First-principles data

Calculations on orthorhombic MnGeO4 (Cmmm) ((001) biaxial strain, ε = -1%) with PBEsol+U yield a magnetic moment of 0.0 μB per atom.
Calculations on CdTe with hybrid DFT (HSE06) yield a calculated smallest direct gap of 1.409 eV. As measured, it has a band gap of 1.43 eV (zincblende, 298 K).
Calculations on trigonal Te (P3221) (uniaxially strained by +0.8% along [11-20]) with PBE+D3(BJ) yield a volume of 32 Å³ per atom. In experiments on unstrained Te (P3221), the volume is 33.77 Å³/atom (diffraction).
Calculations on orthorhombic MoCrO4 (Cmm2) (uniaxially strained by +1% along [100]) with DFT (PBE) yield a volume of 11 Å³ per atom.
Calculations on V2TaNbO8 (C222) (-3% biaxial strain in the (001) plane) with SevenNet-0 (machine-learned potential) yield a volume of 13 Å³ per atom.
With DFT (r2SCAN), we obtain for hexagonal Nb2AlC (P63/mmc) (constrained to the Zr2AlC lattice) a calculated band gap of 0.0 eV. Experimentally, unstrained Nb2AlC (P63/mmc) has a band gap of 0 eV (a metal, no gap).
With DFT (PBE), we obtain for orthorhombic AuCuCd2Pb2 (F222) a longest distance from Pb to its first shell of neighbours of 3.873 Å.
With DFT (LDA), we obtain for trigonal TiSiC2 (P3m1) ((0001) biaxial strain, ε = +2%) a strain normal to the (0001) plane of -1.259 %.
Calculations on orthorhombic Ta2NbPS10 (Pmm2) with DFT (PBE) yield a density of states within about 0.4 eV of the Fermi level of 0.431 states/eV per atom.
With DFT (r2SCAN), we obtain for trigonal Ti4SSe6Te (P3m1) (constrained to the Hf4SSe6Te lattice) a calculated band gap of 0.0 eV.
Calculations on orthorhombic Na2LiS3 (Amm2) ((001) biaxial strain, ε = -1%) with hybrid DFT (HSE06) yield a calculated smallest direct gap of 2.780 eV.
Calculations on Hf2WSiC4 (P3m1) (at 4 GPa) with PET-OMAD-S (machine-learned potential) yield a volume of 13 Å³ per atom.